Simulation summary

Cr3GaO [Pm-3m, no. 221] by GGA-PBEsol -> isotropic Poisson ratio (VRH) 0.287, isotropic aggregate V_P 7.418 km/s, isotropic aggregate V_S 4.056 km/s, Debye temperature from elastic wave velocities 608.5 K
ZrTiC2 [Pmmn, no. 59] by PET-OMAD-S (machine-learned potential) (remark: doubtful: it relaxed to a cell whose proportions differ from the given one's by over 8%) -> shear modulus (VRH average) 146.0 GPa, Young's modulus (Voigt–Reuss–Hill average) 358.5 GPa
wurtzite indium arsenide [P6_3mc, no. 186] by GFN1-xTB (tight binding) (remark: without LO-TO splitting) -> top zone-centre optical mode 232 1/cm; vs experiment: InAs (P63mc): highest zone-centre phonon = 217.2 cm⁻¹ (nanostructure, 78 K, Raman scattering)
In2ClBr [Amm2, no. 38] by HSE06@PBE -> calculated minimum vertical band gap 1.639 eV
wurtzite cadmium sulfide by mBJ -> effective mass of electrons 0.25 m0; vs experiment: electron mass = 0.21 m_e (wurtzite, 300 K)
h-boron nitride [P6_3/mmc, no. 194], +2% uniaxial strain along [11-20], other dimensions held by LDA -> calculated minimum vertical band gap 3.326 eV; vs experiment: BN (hexagonal (h-BN), P63/mmc): smallest direct gap = 6.4 eV (film, 300 K, photocurrent spectroscopy)
WMo3N2 [Imm2], -1.6% biaxial strain in the (100) plane by PET-OMat-S (machine-learned potential) -> average volume per atom 12.0 Å³/atom
MnFeP2 [Cm] by GGA-PBEsol -> ρ 6.539 g/cm³, nearest-neighbor distance averaged over all atoms 2.225 Å, lattice parameter a 10.40 Å, lattice constant b 5.825 Å, cell length c 7.782 Å, β angle of the conventional unit cell 131.9 degrees
W2AlC [P6_3/mmc, no. 194] by r²SCAN -> formation enthalpy 0.01 eV per atom
Hf3Ge3N8 [R3, no. 146] by LDA -> calculated band gap 1.28 eV
CdMnO2 [C2/m, no. 12] by BLYP -> magnetization M 0.00 μB per atom
ZrSiO4 (zirconium silicate) [C2, no. 5] by GGA-PBEsol -> effective mass of electrons 1.24 m0
Co3AuP6 [R-3m, no. 166] by GGA-PBE -> formation enthalpy -0.19 eV per atom
Co2NiCu2 [R3m, no. 160] by MACE-MPA-0 (machine-learned potential) -> formation enthalpy 0.02 eV per atom
LuSF [R-3m] by WC -> formation enthalpy -3.03 eV per atom
InSbSe3, atomically thin sheet, on the lattice of BiSbSe3 by GGA-PBEsol (remark: doubtful) -> ionization potential 5.46 eV
In2GeSiO7 [Cm, no. 8], -2% biaxial strain in the (001) plane by GGA-PBEsol -> d_max from Si to its first coordination shell 1.658 Å, strain perpendicular to the (001) plane 2.045 %
Ni2Si (dinickel silicide) [P-62m, no. 189] by GGA-PBEsol -> density of electronic states g(E) within roughly 0.2 eV on either side of the Fermi level 0.397 states/eV per atom
NaAuClBr [R3m, no. 160] by GGA-PBE -> average volume per atom 30.4 Å³/atom
cuprite cuprous oxide by PET-MAD-S 1.6 (machine-learned potential) -> incompressibility 128 GPa; vs experiment: bulk modulus = 111.96 GPa (Cu2O type, adiabatic, Hill average from single-crystal elastic constants, ultrasonic pulse)
GeSiO4 [Ima2, no. 46], at 6 GPa by rigid-ion Morse (force field) -> average volume per atom 15.4 Å³/atom
SnSi2O6 [C2, no. 5] by GLLB-SC -> effective mass of electrons 0.63 m0
cubic strontium zirconate [Pm-3m, no. 221] by LDA -> average volume per atom 13.8 Å³/atom; vs experiment: SrZrO3 (Pnma): volume = 13.79 Å³/atom (diffraction)
Ga2AlP2As [P3m1, no. 156] by HSE06@PBE -> calculated band gap 2.16 eV